Computed values

[PBE0] LiGaS2 (Pna21): V/N = 20.1 Å^3/atom; vs lab value: volume 19.90 Å³/atom (diffraction)
[r2SCANh] B2 RuGa (Pm-3m): V/N = 13.4 Å^3/atom; vs lab value: volume 13.64 Å³/atom (diffraction)
[LDA] triclinic ruthenium tetraphosphide: V/N = 15.1 Å^3/atom; vs lab value: volume 15.44 Å³/atom (diffraction)
[r2SCAN+rVV10] Nb3Ir (Pm-3n): V/N = 16.9 Å^3/atom; vs lab value: volume 16.92 Å³/atom (diffraction)
[r2SCAN+D4] InCsTe2 (C2/c, No. 15): V/N = 43.7 Å^3/atom; vs lab value: volume 42.56 Å³/atom (293 K, diffraction)
[PBE] kotoite-type trinickel diborate: V/N = 9.3 Å^3/atom; vs lab value: volume 9.07 Å³/atom (diffraction)
[BLYP] ThCr2Si2-type BaPd2As2 (I4/mmm): V/N = 24.2 Å^3/atom
[r2SCANh] C14 TiCr2 (P63/mmc): V/N = 13.3 Å^3/atom; vs lab value: volume 14.05 Å³/atom (diffraction)
[PBE] NiTiSb (F-43m, No. 216): V/N = 17.6 Å^3/atom; vs lab value: volume 16.87 Å³/atom (diffraction)
[vdW-DF3-opt2] orpiment (arsenious sulfide): V/N = 22.6 Å^3/atom; vs lab value: volume 23.14 Å³/atom (diffraction)
[BEEF-vdW] LiGaSe2 (Pna21): V/N = 24.4 Å^3/atom; vs lab value: volume 22.98 Å³/atom (diffraction)
[revTPSS] Ag2GeS3 (Cmc2_1, No. 36): V/N = 22.1 Å^3/atom; vs lab value: volume 22.06 Å³/atom (diffraction)
[PBE] rubidium hexaiodotellurate(IV) (Rb2TeI6) (Fm-3m, No. 225): V/N = 47.2 Å^3/atom
[r2SCAN+D3] iridium trisilicide (IrSi3) (P6_3mc, No. 186): V/N = 15.2 Å^3/atom; vs lab value: volume 13.57 Å³/atom (diffraction)
[r2SCAN] disodium molybdate (Na2MoO4) (Fd-3m, No. 227): V/N = 13.4 Å^3/atom; vs lab value: volume 13.50 Å³/atom (298 K, diffraction)
[r2SCAN0] CrPdO2 delafossite: V/N = 11.1 Å^3/atom
[SCAN] SmCsGeSe4 (P2_12_12_1, No. 19): V/N = 31.9 Å^3/atom; vs lab value: volume 31.04 Å³/atom (298 K, diffraction)
[HSEsol] BiRbGeS4 (P2_1/c, No. 14): V/N = 27.1 Å^3/atom; vs lab value: volume 27.41 Å³/atom (153 K, diffraction)
[PET-OMATPES (a learned potential that was trained on r2SCAN), at its own relaxed structure and not DFT's] cubic barium zirconium oxide (Pm-3m, No. 221): V/N = 14.9 Å^3/atom; vs lab value: volume 14.73 Å³/atom (diffraction)
[PBE+U] YbFe2O4 (R-3m): V/N = 12.8 Å^3/atom; vs lab value: volume 12.33 Å³/atom (diffraction)
[r2SCAN0] silicon diphosphate (SiP2O7) (Pa-3, No. 205): V/N = 11.1 Å^3/atom; vs lab value: SiP2O7 (P21/c): volume 11.01 Å³/atom (diffraction)
[SCAN] CsCl-type thallium monoiodide (Pm-3m, No. 221): V/N = 37.7 Å^3/atom; vs lab value: volume 36.99 Å³/atom (diffraction)
[rev-vdW-DF2] rutile tin(IV) oxide (P4_2/mnm, No. 136): V/N = 12.4 Å^3/atom; vs lab value: volume 11.92 Å³/atom (diffraction)
[LDA] calcium metaniobate (CaNb2O6) (Pbcn, No. 60): V/N = 12.0 Å^3/atom; vs lab value: volume 12.41 Å³/atom (diffraction)
[revPBE] arsenous iodide (AsI3) (R-3, No. 148) (remark: it relaxed far from the starting structure): V/N = 94.9 Å^3/atom; vs lab value: volume 40.19 Å³/atom (diffraction)
[r2SCAN-L] zirconium triselenide (ZrSe3) (P2_1/m, No. 11): V/N = 25.0 Å^3/atom; vs lab value: volume 23.74 Å³/atom (diffraction)
[r2SCAN0] B2 CoTi (Pm-3m, No. 221): V/N = 13.8 Å^3/atom
[rVV10] trizinc diarsenide (Zn3As2) (P4_2/nmc, No. 137): V/N = 21.7 Å^3/atom; vs lab value: volume 20.33 Å³/atom (diffraction)
[PBEsol] cubic vanadium(III) nitride: V/N = 8.4 Å^3/atom; vs lab value: volume 8.77 Å³/atom (diffraction)
[r2SCAN0] tungsten(VI) oxytetrafluoride (WOF4) (P-1, No. 2): V/N = 14.8 Å^3/atom; vs lab value: WOF4 (C2/m): volume 14.86 Å³/atom (diffraction)
[PBE] vanadyl molybdate (VMoO5) (P4/n, No. 85): V/N = 15.2 Å^3/atom; vs lab value: volume 13.30 Å³/atom (diffraction)
[PBEsol] calcite-type gallium orthoborate: V/N = 8.6 Å^3/atom; vs lab value: volume 8.53 Å³/atom (100 K, diffraction)